Simulation summary

Task: estimate the r²SCAN result for La2YAlO6 [P-6m2].
Answer: volume per atom 15 Å³/atom

Task: estimate the r²SCAN result for Pb1 Te3 Tl4 [I4/mcm] (+1.5% equibiaxial strain in (001)).
Answer: volume per atom 34 Å³/atom
Experiment gives unstrained Pb1 Te3 Tl4 (I4/mcm) a volume of 31.96 Å³/atom (diffraction).

Task: estimate the PBE+U result for Gd2 O1 Te2 [P2₁/c].
Answer: volume per atom 26 Å³/atom

Task: estimate the WC result for Pd4SiGe3 [I4mm] (-2.4% uniaxial strain along [100]).
Answer: volume per atom 15 Å³/atom